crystal & symmetry & case & theory & remark & result & experiment \\
\hline
molybdenum phosphide & P-6m2, No. 187 & - & PBEsol & without LO-TO splitting & highest phonon wavenumber at q = 0 (without LO–TO splitting) 412 cm⁻¹ & highest zone-centre phonon = 409 cm⁻¹ (single crystal, Raman at room temperature) \\
ZnAsTe & Pmn2$_{1}$, No. 31 & - & PBEsol & - & bulk resistivity at room temperature 39.8 uOhm cm & - \\
MgCdZn5Se7 & R3m & - & r²SCAN & - & E$_{f}$ -0.91 eV/atom & - \\
Ga$_{3}$SeS & P2/m, No. 10 & - & SevenNet-0 (machine-learned potential) & doubtful: it relaxed to a cell whose proportions differ from the given one's by over 8% & cell volume per atom 22.2 Å³ per atom & - \\
Cd$_{4}$S$_{2}$SeTe & Amm2, No. 38 & - & PET-OMat-S+D3(BJ) (machine-learned potential) & - & Voigt–Reuss–Hill shear modulus 13.33 GPa; polycrystalline Young's modulus (Hill) 36.78 GPa; polycrystalline Poisson's ratio ν (Hill average) 0.380; v$_{L}$ (polycrystal) 3.604 km/s; polycrystalline shear wave velocity 1.589 km/s; Debye temperature Θ$_{D}$ from the average sound velocity 175.2 K & - \\
K3ScNb2O8 & P-3m1 & - & r²SCAN & - & computed smallest direct gap 4.547 eV & - \\
MgZn4Te5 & I-4m2 & - & r2SCAN+D4 & without LO-TO splitting & highest phonon wavenumber at q = 0 (without LO–TO splitting) 302 cm⁻¹ & - \\
ZnAuPtTi & I-4m2, No. 119 & - & r²SCAN & - & E$_{f}$ -0.58 eV/atom & - \\
Na$_{4}$K$_{3}$RbS$_{4}$ & I4mm, No. 107 & +1.8% [100]/[001] shear strain & r²SCAN & - & strain energy per atom 0.321 meV/atom; shear stress 0.217 GPa & - \\
Sr$_{3}$SSe$_{2}$ & P-3m1, No. 164 & uniaxial [1-100] strain of +1% & HISS & - & cell volume per atom 29.6 Å³ per atom & - \\
ScTlF$_{6}$ & R-3, No. 148 & - & HSE06 & doubtful: two programs disagree under PBEsol & a 5.780 Å & - \\
Ti3TaGa2N2 & P3m1 & - & r²SCAN & - & cell volume per atom 13.1 Å³ per atom & - \\
In$_{4}$NPAs$_{2}$ & P3m1, No. 156 & under biaxial strain of +1.5% in the (10-10) plane & GFN1-xTB (tight binding) & - & strain energy per atom 3.095 meV/atom; ⟨σ$_{∥}$⟩ (tension positive) 1.274 GPa & - \\
AlInMgSe$_{4}$ & I-4, No. 82 & - & r2SCAN+D3(BJ) & - & computed band-gap energy 2.38 eV & - \\
defect chalcopyrite magnesium gallium selenide & - & - & vdW-DF3-opt2 & - & electron effective mass 0.16 m₀ & - \\
In$_{4}$SbPBi$_{2}$ & I-4, No. 82 & under biaxial strain of +3% in the (001) plane & r²SCAN & - & cell volume per atom 34.9 Å³ per atom & - \\
CaAgIn & I4/mmm & - & r2SCAN+SOC & - & cell volume per atom 26.2 Å³ per atom & - \\
Mo$_{2}$W$_{2}$ZrC$_{5}$ & P3m1, No. 156 & - & HSE06 & - & D(E) averaged from about 0.2 eV below to about 0.2 eV above E$_{F}$ 0.291 states/eV per atom & - \\
bismuth mononitride & C2/m, No. 12 & - & rev-vdW-DF2 & - & Bi-site bond length averaged over the 3 nearest neighbours 3.031 Å & - \\
BiZn$_{3}$Ca$_{3}$P$_{2}$H$_{3}$ & R3, No. 146 & - & PBEsol+D3 & - & computed band-gap energy 0.83 eV & - \\
Sr2ZrO4 & Pbam & - & HSE06 & - & computed smallest direct gap 5.112 eV & - \\
YPt2Zn3 & Imm2 & - & LDA & - & computed band-gap energy 0.00 eV & - \\
Pt$_{4}$ScHfMg$_{2}$Sr$_{2}$ & C222, No. 21 & - & PBEsol & without LO-TO splitting & highest phonon wavenumber at q = 0 (without LO–TO splitting) 311 cm⁻¹ & - \\
GaNiMo$_{2}$ & F-43m, No. 216 & - & PET-OMat-S (machine-learned potential) & - & incompressibility 190 GPa & - \\